First-principles data

Compound	Symmetry	System	Method	Result	expt.
InLi6N3	#2	-	G0W0 with spin-orbit coupling	computed bandgap 2.84 eV	-
BrFGa2La5Ni2PtSi3	#156	-	r2SCAN+rVV10	mean atomic volume 21.9 Å³/atom	-
bismuth(III) oxide	#218	-	r²SCAN	magnetization M 0.00 μB per atom	-
O12Rb2Ta2TeW	#12	-	r²SCAN	formation enthalpy -2.42 eV/atom	-
S6Ta3Ti	#182	-	HSE06	computed bandgap 0.22 eV	-
ordered Ge0.5Si0.5	#4	-	r²SCAN	computed bandgap 0.67 eV	Ge0.5Si0.5 (alloy, amorphous): optical gap = 1.43 eV (film, hydrogenated a-Si,Ge:H, about 50 at.% Ge, magnetron sputtered, Tauc plot)
FeCo2Si3	P212121	(103) surface	r²SCAN	E_surf 2.07 J m⁻²	-
BeGeN2	#33	-	HSE06	computed E_g (direct) 5.03 eV; computed band-gap energy (incl. SOC) 5.03 eV	BeGeN2 (Pmc21): band gap = 4.9 eV (powder, diffuse reflectance)
B2CsInN2	#194	-	r²SCAN	mean atomic volume 24.8 Å³/atom	-
F36Na11RbRh6	#143	-	r²SCAN	incompressibility 34 GPa	-
ZrCo3	Cmcm	-	r²SCAN	incompressibility 160 GPa	-
TlSnNb2S4	P-3m1	-	PBEsol	computed bandgap 0.00 eV	-
CuMgTe2Se2O10	P-1	-	r2SCAN+U+rVV10	magnetization M 0.00 μB per atom	-
GaSbO4	P-421m	-	r2SCAN+rVV10	rigidity modulus 111 GPa; elastic modulus 286 GPa	-
N5ZnZr4	#25	-	r2SCAN-L	density 5.92 g/cc; D(E_F) 0.21 per eV per atom	-
GdO48SbSn22	#35	-	PBEsol, on the structure from r2SCAN	ε_∞ 4.67	-
Y4O3N2	Cmcm	-	r²SCAN	formation enthalpy -2.94 eV/atom	-
CuCr2O4	I41/amd	(001) surface	r2SCAN+U	E_surf 1.32 J m⁻²	-
Mo3Na2Ni2O12	#15	-	r2SCAN+U	density 3.97 g/cc; decomposition energy (negative if stable) 17 meV per atom	-
Zn21S20	Cm	-	r²SCAN	rigidity modulus 34 GPa; elastic modulus 89 GPa	-
AlHf2N MAX phase	#194	(0001) surface plane	the study of adsorption in HSE06+D4 (starting from r2SCAN's structures)	HSE06-D4 E_ad of N -3.13 eV	-
NaPtGa2	R-3m	-	r2SCAN+rVV10	incompressibility 48 GPa	-
Cl12CrZr6	#148	-	r2SCAN+rVV10	mean atomic volume 24.4 Å³/atom	-
As8B9Ge4N9Si4	#156	-	r2SCANh	mean atomic volume 17.2 Å³/atom	-